Calculated properties

Within HSE06, ThOTe (P4/nmm) is found to have a calculated smallest direct gap of 1.42 eV and a calculated SOC-corrected band gap of 1.06 eV. In the lab, it shows an optical gap of 1.45 eV (at an unstated temperature, by optical absorption, on a single crystal).